With PBEsol+DMFT, we obtain for Fe substituting for Au in AuAl in Pnma (12.5% Fe) a highest long-lived on-site d-electron moment in the paramagnetic (PM) phase of 1.377 Bohr magnetons and a max. d-shell μ_inst of 1.986 Bohr magnetons.
Calculations on Ag_Au in Sn6AuCo in R-3, No. 148 (substitution level 1/4) with hybrid DFT (HSE06) yield an energy of substitution of 0.54 eV.
With mTASK, we obtain for Au5AgO4 in C2/m, No. 12 a density of states within about 0.4 eV of the Fermi energy of 0.362 states/eV per atom.
With PBEsol+DMFT, we obtain for Cu_Fe (next to 8 Fe) in D03 Fe3Ge (doped with 16.7% copper) a highest long-lived on-site d-electron moment in the paramagnetic (PM) phase of 2.324 Bohr magnetons and a max. d-shell μ_inst of 2.598 Bohr magnetons.
With r2SCAN+SOC, we obtain for Bi2Zn2Ca in P-3m1, No. 164 a heat of formation of -0.34 eV/atom.
With DFT-PBEsol, we obtain for SnAu3Mg2Sr3 in Amm2, No. 38 a heat of formation of -0.64 eV/atom.
With DFT-PBEsol, we obtain for Zr_Hf in Mn2TaHf in P4/mmm, No. 123 (substitution level 1/8) an energy of substitution of 0.23 eV.
With GFN1-xTB (tight binding), we obtain for Al6BeP2As5 in C2, No. 5 (pair in the close arrangement) (remark: doubtful: it includes the strain energy of another functional's geometry) a binding energy E_b of the defect pair (negative for attraction) of 0.213 eV.
Calculations on Sb_Te in AuKTe in P6_3/mmc, No. 194 (substitution level 1/8) with hybrid DFT (HSE06) yield a calculated E_LUMO − E_HOMO of 0.000 eV.
Calculations on an ultrathin sheet of tin(II) selenide (SnSe) in P2_1/m, No. 11 (2-layer slab) with HISS (remark: doubtful: the cells may differ in a second way, such as a distortion that only some of them made, so their differences needn't come from the stated change) yield an E_vac − E_VBM of 4.90 eV. Experimentally, SnSe (orthorhombic (GeS-type, Pnma)) has an ionisation energy of 4.92 eV ((100) face, XPS secondary cut-off).
With rVV10, we obtain for neutral Va_C in V3C2 in R-3c, No. 167 (supercell of 40 atoms, under vanadium-rich conditions) (remark: doubtful: it includes the strain energy of another functional's geometry) an E_f of -0.09 eV.
With PET-OMat-S+D3(BJ) (machine-learned potential), we obtain for Al2In2BAs5 in Cm, No. 8 a shear modulus (VRH average) of 34.97 GPa, an E_VRH of 89.93 GPa, an ω_max(Γ) of the simulation cell of 593.5 cm-1, a VRH Poisson's ratio of 0.286, an empirical Vickers hardness estimate of 5.280 GPa and an isotropic aggregate V_P of 4.876 km/s.
Calculations on PdTa3 in Cmmm, No. 65 with mTASK yield a density of states within about 0.2 eV of the Fermi energy of 0.868 states/eV per atom and a mean magnitude of the group velocity on the Fermi surface of 4.447 10⁵ m/s.
Calculations on neutral Sc_Mg in Pd6ScMg in P4/mmm, No. 123 (32-site supercell, all Δμ = 0 relative to the elemental phases) with DFT-PBEsol yield an E_f of -1.65 eV.
Calculations on La2Ir2Ni in Immm with MACE-MPA-0 (machine-learned potential) yield a mean atomic volume of 21.3 Å3/atom.
Calculations on CdAu2O4 in I4_1/a, No. 88 with hybrid DFT (HSE06) yield a density ρ of 10.57 g/cm³, a mean nearest-neighbour distance of 2.049 Å, an a-axis length of 5.958 Å, a unit cell dimension c of 10.10 Å and a mean bond length at the Au site for 4-fold coordination of 1.994 Å.
Calculations on a (11-20) slab of Al4InAsSb4 in R3m, No. 160 (t_film = 4.3 Å) with DFT (LDA) (remark: doubtful: it includes the strain energy of another functional's geometry) yield a surface energy σ of 0.55 J/m^2.
With DFT (r2SCAN), we obtain for LaRhGa4SiGe in P4mm a mean atomic volume of 18.6 Å3/atom.
Calculations on a (11-20) slab of Nb2TaC2 in R-3m, No. 166 (t_film = 4.7 Å) with DFT-PBEsol yield a surface energy σ of 3.44 J/m^2.
Calculations on B_Si in modified spinel zinc orthosilicate (substitution level 1/4) with SevenNet-l3i5+D3(BJ) (machine-learned potential) yield an energy of substitution of 3.51 eV.
With DFT (r2SCAN), we obtain for a neutral H interstitial in HfTiGe2O8 in P2 (24-atom cell) a maximum host-atom displacement Δr_max of 0.182 Å.
Calculations on GaPdCaSr in Amm2, No. 38 with DFT (r2SCAN) yield a density of states within about 0.2 eV of the Fermi energy of 0.560 states/eV per atom and a mean magnitude of the group velocity on the Fermi surface of 4.949 10⁵ m/s.
With SOGGA, we obtain for a neutral Rh vacancy (next to 2 Co and 10 Rh) in Rh7Co2 in P-31m (27-atom cell, Rh-rich) (remark: not the ground state; doubtful: it includes the strain energy of another functional's geometry) an E_f of 2.66 eV.
With DFT (r2SCAN), we obtain for a (110) slab of AgNiCo2 in P4mm, No. 99 (t_film = 5.5 Å) a work function of 4.56 eV.
With DFT-PBEsol, we obtain for FeRaLiF6 in P312, No. 149 a lowest optical phonon frequency at Γ (imaginary shown as negative) of 47.69 cm-1.
Calculations on Cs2GeCl5Br in I4mm, No. 107 with hybrid DFT (HSE06) yield a heat of formation of -1.48 eV/atom.
With hybrid DFT (HSE06), we obtain for neutral Va_Ti (next to 3 N) in Ti8N4O in P-4m2, No. 115 (26-site supercell, all Δμ = 0 relative to the elemental phases) (remark: doubtful: it includes the strain energy of another functional's geometry) an E_f of 3.05 eV.
Calculations on HgMg2CdTe4 in Cm with HSEsol yield a calculated VBM–CBM gap of 1.29 eV.
With hybrid DFT (HSE06), we obtain for a (110) slab of AgSc4Mg in P4/mmm, No. 123 (t_film = 9.2 Å) a calculated VBM–CBM gap of 0.00 eV.
With DFT (r2SCAN), we obtain for a (110) slab of RhRuHf2 in P4/mmm, No. 123 (t_film = 6.8 Å) a mean nearest-neighbour distance of 2.728 Å, a slab thickness between the outermost nuclei of 4.627 Å and a minimum interatomic distance of 2.654 Å.
With hybrid DFT (HSE06), we obtain for Ni3Pd2 in Pm, No. 6 (remark: doubtful: it includes the strain energy of another functional's geometry) a heat of formation of -0.22 eV/atom.
Calculations on In6ZnP5As2 in C2, No. 5 (intermediate defect pair) with GFN1-xTB (tight binding) yield a binding energy E_b of the defect pair (negative for attraction) of 0.340 eV.